DFT results

- Pd4CaGe2 (P4_2/mnm), (001) surface plane, thickness t = 3.9 Å: HSE06 density of electronic states g(E) within roughly 0.2 eV on either side of the Fermi level 0.440 states/eV per atom
- SnRuMnTi (F-43m), (110) surface plane, thickness t = 6.5 Å: MVS (remark: doubtful) density of electronic states g(E) within roughly 0.2 eV on either side of the Fermi level 0.626 states/eV per atom, spin polarization near E_F -14.78 %, highest spin moment of any atom 3.903 Bohr magnetons
- InNb5 (P4/mmm), (110) surface plane, thickness t = 9.6 Å: PBEsol density of electronic states g(E) within roughly 0.2 eV on either side of the Fermi level 1.129 states/eV per atom
- ZrCu2Si2 (I4/mmm), (100) surface, 11.2 Å film: r²SCAN+SOC density of electronic states g(E) within roughly 0.2 eV on either side of the Fermi level 0.422 states/eV per atom
- L21 AlCo2Ta: OFR2 density of electronic states g(E) within roughly 0.2 eV on either side of the Fermi level 0.233 states/eV per atom, average Fermi velocity 4.431 10⁵ m/s, spin polarization near E_F 99.97 %, highest spin moment of any atom 1.054 Bohr magnetons; vs experiment: ordered moment = 0.75 μB (for Co)
- Ga2AuPdCa (P4/nmm), (100) surface plane, thickness t = 6.3 Å: r²SCAN+rVV10 (remark: doubtful) density of electronic states g(E) within roughly 0.2 eV on either side of the Fermi level 0.447 states/eV per atom
- Ta3C2 (R-3c), (10-11) surface plane, thickness t = 9.0 Å: r²SCAN density of electronic states g(E) within roughly 0.2 eV on either side of the Fermi level 0.519 states/eV per atom
- Co2Si3 (P-3m1), (0001) surface plane, thickness t = 18.5 Å: PBEsol+SOC density of electronic states g(E) within roughly 0.2 eV on either side of the Fermi level 0.384 states/eV per atom, highest spin moment of any atom 0.369 Bohr magnetons, largest orbital moment magnitude on any atom 0.007 Bohr magnetons
- NiCoSi (Pnma), (001) surface plane, thickness t = 14.0 Å: optB86b-vdW density of electronic states g(E) within roughly 0.2 eV on either side of the Fermi level 0.902 states/eV per atom
- RuFe2Al3 (P4/mmm): HSE06 density of electronic states g(E) within roughly 0.2 eV on either side of the Fermi level 0.342 states/eV per atom, spin polarization near E_F -17.81 %, highest spin moment of any atom 2.510 Bohr magnetons
- RhIrW (P2_1/m), (010) surface plane, thickness t = 8.7 Å: mBEEF density of electronic states g(E) within roughly 0.2 eV on either side of the Fermi level 1.088 states/eV per atom
- La2Ru2Al (Immm): HSE06 density of electronic states g(E) within roughly 0.2 eV on either side of the Fermi level 0.462 states/eV per atom
- MoW8 (I4/mmm), (110) surface plane, thickness t = 6.7 Å: r²SCAN density of electronic states g(E) within roughly 0.2 eV on either side of the Fermi level 0.801 states/eV per atom
- Al3Cu4Ir3 (P2/m), (100) surface plane, thickness t = 11.3 Å: r²SCAN+SOC density of electronic states g(E) within roughly 0.2 eV on either side of the Fermi level 0.416 states/eV per atom
- CrRh5 (P-62m), (10-10) surface, 8.0 Å film: HSE12s density of electronic states g(E) within roughly 0.2 eV on either side of the Fermi level 0.659 states/eV per atom
- Sc2ZnN (Cmcm), (001) surface, 8.8 Å film: HSE06 density of electronic states g(E) within roughly 0.2 eV on either side of the Fermi level 0.540 states/eV per atom
- HfNi2Si (Pmma), (001) surface plane, thickness t = 12.1 Å: r²SCAN density of electronic states g(E) within roughly 0.2 eV on either side of the Fermi level 0.661 states/eV per atom
- CeTeCl (P4/nmm), (100) surface plane, thickness t = 6.6 Å: PBEsol (remark: doubtful) density of electronic states g(E) within roughly 0.2 eV on either side of the Fermi level 2.734 states/eV per atom
- Fe2NdSi2 (I4/mmm), (101) surface plane, thickness t = 3.7 Å: PBEsol density of electronic states g(E) within roughly 0.2 eV on either side of the Fermi level 1.903 states/eV per atom, highest spin moment of any atom 3.013 Bohr magnetons
- PtIr2Ge4 (C2/m), (001) surface plane, thickness t = 16.9 Å: SOGGA density of electronic states g(E) within roughly 0.2 eV on either side of the Fermi level 0.429 states/eV per atom
- AuMgCa2 (P4/mmm), (110) surface plane, thickness t = 7.6 Å: r²SCAN (remark: doubtful) density of electronic states g(E) within roughly 0.2 eV on either side of the Fermi level 0.820 states/eV per atom
- SnTi3C (P4/mbm): r²SCAN density of electronic states g(E) within roughly 0.2 eV on either side of the Fermi level 0.891 states/eV per atom
- AgIn2Sn2 (I4mm), (110) surface, 11.5 Å film: HISS density of electronic states g(E) within roughly 0.2 eV on either side of the Fermi level 0.371 states/eV per atom
- Zr5TiZn6 (Cmmm), (010) surface, 20.7 Å film: r²SCAN+rVV10 density of electronic states g(E) within roughly 0.2 eV on either side of the Fermi level 0.489 states/eV per atom